alpha-BiB$_{3}$O$_{6}$, -2.4% uniaxial strain along [001], other dimensions held by DFT-HSE06 → calculated minimum direct band gap 5.658 eV
Co2Pt2PdNi in C2/m, +1% biaxial strain in the (001) plane, other dimensions held by WC → net magnetization 0.94 μB per atom
Li2AuGe in F-43m, at 3 GPa by DFT-PBEsol → average volume per atom 14.0 Å^3/atom; vs expt.: Li2AuGe (F-43m) at ambient pressure: volume 14.68 Å³/atom (diffraction)
hexagonal TiSiC$_{2}$ in P6$_{3}$mc, no. 186, +3.38% shear strain between [1-100] and [0001] by DFT-PBEsol → electron effective mass m* 0.37 m0
orthorhombic NaOH in Pbcm, no. 57, -0.75% biaxial strain in the (010) plane by DFT-PBEsol → average volume per atom 9.5 Å^3/atom; vs expt.: unstrained NaOH (P21/m): volume 10.98 Å³/atom (diffraction)
Ga2TeSe in Cm by PBE+D3(BJ) → average DOS within approximately ±0.2 eV of the Fermi level 0.016 states/eV per atom
tetragonal Pb$_{2}$SiO$_{4}$ in I4/mmm, no. 139 by DFT-PBE → electron effective mass m* 0.33 m0
rhombohedral ZnMgSeTe in R3m, no. 160 by DFT-PBEsol → ΔH$_{f}$ -0.78 eV/atom
monoclinic MnBiS$_{3}$ in C2/m, no. 12 by r²SCAN+rVV10 → highest spin moment of any atom 3.039 Bohr magnetons
tetragonal In$_{2}$Te$_{5}$ in I4/m, no. 87 by HSE03 → calculated band gap 1.19 eV
B1 LaSb by DFT-HSE06 → calculated band gap 0.00 eV; vs expt.: band gap 0 eV (NaCl type, a metal, no gap)
monoclinic Hg$_{2}$SSe in Cm, no. 8 by DFT-PBEsol → shortest S–neighbor distance in the first coordination shell 2.553 Å, longest S–neighbour distance in the first coordination sphere 2.584 Å
2H-MoTe$_{2}$ in P6$_{3}$/mmc, no. 194, at 1.5 GPa by DFT (LDA) → min. optical phonon freq. at Γ (imag. as negative) 34.69 cm-1
rhombohedral Nb$_{2}$Zr$_{2}$Ca$_{2}$SrO$_{12}$ in R$\bar{3}$m, no. 166 by DFT-PBEsol → electron effective mass m* 0.54 m0
monoclinic ZrHfO$_{4}$ in P2$_{1}$/c, no. 14 by DFT-r2SCAN → ΔE (vs. I41/a phase) 11.11 meV atom⁻¹
rhombohedral SnCaS$_{2}$ in R$\bar{3}$m, no. 166 by SevenNet-0 (machine-learned potential) → min. optical phonon freq. at Γ (imag. as negative) -58.88 cm-1